1. CaCd2S3 (Cmmm, No. 65): SevenNet-l3i5 (machine-learned potential) volume 24.7 Å³ per atom
2. Lu2NiAlO6 (P4/mmm, No. 123), P = 4.5 GPa: PBE volume 9.9 Å³ per atom
3. AlB2N3 (Cmc2_1, No. 36): PBE volume 7.3 Å³ per atom
4. c-ZrO2: PBEsol volume 10.8 Å³ per atom [expt.: volume 10.99 Å³/atom (diffraction)]
5. Li7TaO6 (R3, No. 146), (0001) biaxial strain, ε = +1%: PBE volume 9.5 Å³ per atom
6. PtSi (P2_13, No. 198): PBEsol volume 14.7 Å³ per atom [expt.: PtSi (Pnma): volume 14.95 Å³/atom (diffraction)]
7. α-GeTe (R3m), +1.6% biaxial strain in the (0001) plane: PBE volume 28.4 Å³ per atom [expt.: unstrained GeTe (Fm-3m): volume 26.81 Å³/atom (diffraction)]
8. Ag2ZnGeS4 (I-4, No. 82), (001) biaxial strain, ε = -0.75%: LDA volume 20.1 Å³ per atom
9. SnGe4SSe4 (C2/m, No. 12), (001) biaxial strain, ε = +0.5%: PET-OMAD-S (machine-learned potential) volume 22.0 Å³ per atom
10. PtInTl (F-43m): r2SCAN volume 23.2 Å³ per atom
11. MoNb4C2N3 (R-3m, No. 166), P = 5 GPa: vdW-DF-cx volume 10.6 Å³ per atom
12. BaSrTi2O6 (P4mm), -0.8% uniaxial strain along [110]: PBEsol volume 12.2 Å³ per atom
13. Zn2PI (R-3m): PBEsol volume 20.3 Å³ per atom
14. NbMoRuCo (Pmmm, No. 47), (100) biaxial strain, ε = -0.5%: LDA volume 13.7 Å³ per atom
15. In3GaP3As (Pmm2, No. 25), (001) biaxial strain, ε = +1.2%: PET-OMat-S+D3(BJ) (machine-learned potential) volume 25.0 Å³ per atom
16. InAlN2 (I-42d, No. 122): PET-OMAD-S (machine-learned potential) volume 12.7 Å³ per atom
17. TiTaAl6 (Cmmm, No. 65): PBEsol volume 15.6 Å³ per atom
18. KHF2 (I4/mcm, No. 140), (110) biaxial strain, ε = -1.2%: PBE volume 14.0 Å³ per atom [expt.: unstrained KHF2 (I4/mcm): volume 13.68 Å³/atom (diffraction)]
19. GaVO4 (I-4m2, No. 119): PET-OMAD-S (machine-learned potential) volume 10.9 Å³ per atom
20. Fe2CoCu (P2/m, No. 10), (001) biaxial strain, ε = +1.2%: PBE volume 11.8 Å³ per atom
21. LaB2C2 (P4/mbm, No. 127), (001) biaxial strain, ε = +1%: PET-OMat-S (machine-learned potential) volume 11.8 Å³ per atom [expt.: unstrained LaB2C2 (P4/mbm): volume 11.55 Å³/atom (diffraction)]
22. lithium formate monohydrate (LiCH3O3), P = 4 GPa: PBE+D3(BJ) volume 8.3 Å³ per atom
23. Mg3Hg3S5Se (P3m1, No. 156): PBEsol volume 24.5 Å³ per atom
24. In4GaP3As2 (R3m, No. 160): PBE volume 26.8 Å³ per atom
25. SnSi5Ge6 (Pmm2): PBEsol volume 22.5 Å³ per atom
26. Zr2TiSiO8 (I-4m2, No. 119): rigid-ion Morse (force field) volume 11.6 Å³ per atom
27. GaTaCGe (P3m1, No. 156), (0001) biaxial strain, ε = -1%: SevenNet-0 (machine-learned potential) (remark: doubtful: it relaxed to a cell whose proportions differ from the given one's by over 8%) volume 16.9 Å³ per atom
28. Ga2AlNSb2 (I-4m2, No. 119), (110) biaxial strain, ε = -1%: PET-MAD-S 1.6 (machine-learned potential) volume 21.9 Å³ per atom
29. Pb2HfNbO6 (P4/mmm, No. 123), (100) biaxial strain, ε = +2.25%: CHGNet 0.3.0 (machine-learned potential) volume 14.5 Å³ per atom
30. Ca2TiRuO6 (Fm-3m): PBE volume 11.8 Å³ per atom
31. Cu3As (I-43d), -0.75% uniaxial strain along [001]: PET-OMAD-S (machine-learned potential) volume 13.4 Å³ per atom [expt.: unstrained Cu3As (I-43d): volume 13.91 Å³/atom (diffraction)]
32. HfCrN2 (P-3m1, No. 164): PET-OMat-S (machine-learned potential) volume 10.7 Å³ per atom